Calculated properties

PBEsol predicts that tetragonal CdSc6B2Sb in P4/mmm has a DOS within ~0.2 eV of EF of 0.746 states/eV per atom.
PBE+D3(BJ) gives tetragonal MgSnO2 in P4mm a formation energy per atom of -1.8 eV atom⁻¹.
PBE predicts that TaWSe4 in P-6m2 (on the lattice of TaWS4) has a DOS within ~0.2 eV of EF of 0.466 states/eV per atom.
PBEsol gives Hf4WC5 in R-3m (+0.8% uniaxial strain along [0001]) a cell volume per atom of 12 Å^3/atom.
HSEsol gives orthorhombic In2Sc2YN5 in Immm a theoretical band gap of 2.0 eV.
optB88-vdW gives trigonal ordered ReSe1.5Te0.5 in P3m1 a cell volume per atom of 23 Å^3/atom.
PBEsol predicts that InGaP2 in P3m1 (-4.5% biaxial strain in the (0001) plane, other dimensions held) (remark: without LO-TO splitting) has a top zone-centre optical mode of 406 cm⁻¹. Measurements on unstrained InGaP2 (alloy, F-43m) find a highest zone-centre phonon of 372 cm⁻¹ (infrared transmission).
MEAM (force field) gives hcp copper (+1.6% biaxial strain in the (0001) plane, other dimensions held) an E_strain of 6.049 meV per atom and an average in-plane normal stress (+ tensile, − compressive) of 4.886 GPa.